According to HSE12s, tetragonal LaNiRuGe₂ (lanthanum nickel ruthenium germanide) (I4̄m2, tetragonal) (remark: without LO-TO splitting) has a highest optical phonon frequency at Γ of 282 cm⁻¹.
According to DFT (PBEsol), monoclinic Na₄AuIBrCl (P2/m, monoclinic) (+1.6% [001] uniaxial strain) (remark: without LO-TO splitting) has a highest optical phonon frequency at Γ of 195 cm⁻¹.
According to DFT (r2SCAN), orthorhombic indium monosulfide (Pnnm, orthorhombic) ((100) in-plane biaxial strain of +1%, no out-of-plane cell relaxation) (remark: without LO-TO splitting) has a highest optical phonon frequency at Γ of 333 cm⁻¹. When unstrained InS (Pnnm) is measured, the highest zone-centre phonon is 317.6 cm⁻¹ (single crystal, 300 K, Raman scattering).
At the SevenNet-0 (machine-learned potential) level, CsNO3 (R3m) (remark: without LO-TO splitting) shows a highest optical phonon frequency at Γ of 1334 cm⁻¹.
At the MACE-MPA-0 (machine-learned potential) level, rhombohedral Ca₂Zn₃STe₄ (R3m, rhombohedral) (remark: without LO-TO splitting) shows a highest optical phonon frequency at Γ of 265 cm⁻¹.
At the PET-OMat-S (machine-learned potential) level, orthorhombic In₄GaAsSb₄ (Imm2, orthorhombic) (P = 6 GPa) (remark: without LO-TO splitting) shows a highest optical phonon frequency at Γ of 225 cm⁻¹.
According to MACE-MPA-0 (machine-learned potential), rhombohedral barium hafnium sulfide (R3̄c, rhombohedral) (remark: without LO-TO splitting) has a highest optical phonon frequency at Γ of 412 cm⁻¹.
According to PET-OMat-S (machine-learned potential), trigonal Ga₂AlPN₂ (P3m1, trigonal) (remark: without LO-TO splitting) has a highest optical phonon frequency at Γ of 684 cm⁻¹.
According to HSEsol, trigonal RbLiHgF₆ (rubidium lithium mercury fluoride) (P312, trigonal) (remark: without LO-TO splitting) has a highest optical phonon frequency at Γ of 485 cm⁻¹.
At the DFT (PBEsol) level, orthorhombic Ga₆AlAsSb₆ (Imm2, orthorhombic) (remark: without LO-TO splitting) shows a highest optical phonon frequency at Γ of 321 cm⁻¹.
According to DFT (PBEsol), SnSi3 (P-6m2) (remark: without LO-TO splitting) has a highest optical phonon frequency at Γ of 461 cm⁻¹.
According to r²SCAN+D4, SrO3 (Aea2) (+1.5% shear strain between [100] and [010]) (remark: without LO-TO splitting) has a highest optical phonon frequency at Γ of 920 cm⁻¹.
According to DFT (r2SCAN), orthorhombic intermetallic Hf₄NiZn (Cmmm, orthorhombic) (remark: without LO-TO splitting) has a highest optical phonon frequency at Γ of 184 cm⁻¹.
According to AM05, ZnMoN2 (P63/mmc) (remark: without LO-TO splitting) has a highest optical phonon frequency at Γ of 726 cm⁻¹.
According to hybrid DFT (HSE06), c-Zr3N4 (I-43d) (-2% biaxial strain in the (001) plane) (remark: without LO-TO splitting) has a highest optical phonon frequency at Γ of 707 cm⁻¹.
According to hybrid DFT (HSE06), L12 Ni₃Ge (+1.6% [111] uniaxial strain) (remark: without LO-TO splitting) has a highest optical phonon frequency at Γ of 300 cm⁻¹.
At the PET-MAD-S 1.6 (machine-learned potential) level, tetragonal barium yttrium tantalate (remark: without LO-TO splitting) shows a highest optical phonon frequency at Γ of 798 cm⁻¹.
According to PET-OMat-S (machine-learned potential), monoclinic tungsten trioxide (P2₁/c, monoclinic) (remark: doubtful; without LO-TO splitting) has a highest optical phonon frequency at Γ of 1008 cm⁻¹.
According to DFT-LDA, rock-salt mercury sulfide (remark: without LO-TO splitting) has a highest optical phonon frequency at Γ of 157 cm⁻¹. As measured, HgS (cinnabar, P3121) has a highest zone-centre phonon of 347.6 cm⁻¹ (powder, Raman spectroscopy).
According to hybrid DFT (HSE06), tetragonal intermetallic Ti₃Au (P4/mmm, tetragonal) (remark: without LO-TO splitting) has a highest optical phonon frequency at Γ of 264 cm⁻¹.
At the PET-OMAD-S (machine-learned potential) level, tetragonal Rb₂HfClBr₅ (I4mm, tetragonal) (remark: without LO-TO splitting) shows a highest optical phonon frequency at Γ of 289 cm⁻¹.
At the DFT (PBEsol) level, Mo2BGe (P63/mmc) (remark: without LO-TO splitting) shows a highest optical phonon frequency at Γ of 651 cm⁻¹.
At the r²SCAN+D3(BJ) level, monoclinic sulfur trioxide (P2₁/c, monoclinic) ((010) in-plane biaxial strain of +3%, no out-of-plane cell relaxation) (remark: without LO-TO splitting) shows a highest optical phonon frequency at Γ of 1524 cm⁻¹.
According to DFT (PBEsol), orthorhombic intermetallic CaAuLi (Imm2, orthorhombic) (P = 4.5 GPa) (remark: without LO-TO splitting) has a highest optical phonon frequency at Γ of 409 cm⁻¹.